We ran r2SCAN-L on SnSi3C (#44) and found that its density of electronic states g(E) within roughly 0.2 eV on either side of the Fermi level is 0.063 states/eV per atom. We ran rMS-RPBEl on the (100) surface of LiVF4 (Cmmm) (9.6 Å film) and found that its electron work function is 6.69 eV. When a nanosheet of HfZrSnS6 (#146) (2 layers) is calculated with HSE12, the calculated electronic band gap is 1.87 eV. When RhNi3 (#221) is calculated with vdW-DF-cx, the magnetic moment per atom is 0.62 μB/atom. When a neutral vacant gallium site (Va_Ga) in CoGa4Al (#140) (24-atom cell) is calculated with DFT-PBEsol, the density of electronic states g(E) within roughly 0.4 eV on either side of the Fermi level is 0.401 states/eV per atom. When a neutral native iridium interstitial (Ir_i) in IrGe4 (#15) (30-atom cell, Ir-rich) is calculated with DFT-PBEsol, the formation energy is 0.18 eV. We ran CHGNet 0.3.0 (machine-learned potential) on vanadium dioxide (#141) and found that its mean atomic volume is 11.4 A^3/atom. In the lab, VO2 (P21/c) shows a volume of 9.84 Å³/atom (diffraction). We ran DFT-PBEsol on InAl5Sb5As (#6) and found that its direction-averaged hole mass m_h (harmonic mean) is 0.146 m₀ and its ΔE_mix vs. Pm InAl5Sb6 and Pm InAl5As6 is 10.74 meV atom⁻¹. When Y3Cu4Si4 (#71) is calculated with DFT-PBEsol, the mean atomic volume is 16.3 A^3/atom. We ran PET-MAD-S 1.6 (machine-learned potential) on a (100)-oriented Y2PdGe2 surface (#127) (6.8 Å film) and found that its specific surface energy is 1.33 J m-2. When a (11-20)-oriented Zr2TiVN4 surface (#160) (7.7 Å film) is calculated with DFT-r2SCAN, the average nearest-neighbor distance is 2.039 Å, the z_max − z_min of the slab's atomic positions is 6.429 Å and the shortest interatomic distance is 1.823 Å. When a neutral vacant titanium site (Va_Ti) in TiIrCo2 (#123) (32-atom cell, from the pure elements) is calculated with DFT-PBEsol, the formation energy is 4.77 eV.